Within PET-MAD-S 1.6 (machine-learned potential), a rhombohedral GeSiCSn(11-20) slab in R3m (3.8 Å film) is found to have a γ_surf of 0.97 J/m².
A neutral Na interstitial in KNa4Cl5 in C2/m (30-atom cell) was studied in rSCAN (remark: doubtful: the moment doesn't fit the electron count, so bands are partly filled on this k-mesh), where its cell spin magnetic moment equals 0.556 Bohr magnetons and its maximum atom-resolved spin moment equals 0.018 Bohr magnetons.
a trigonal ordered Cd0.5Zn0.5Se0.5Te0.5(11-20) slab in P3m1 (4.3 Å film) was studied in revPBE, where its ionization potential equals 5.59 eV.
Within PET-OMat-S (machine-learned potential), cubic PdSe2 is found to have a mean atomic volume of 20.6 Å3/atom. When PdSe2 (Pbca) is measured, the volume is 21.20 Å³/atom (diffraction).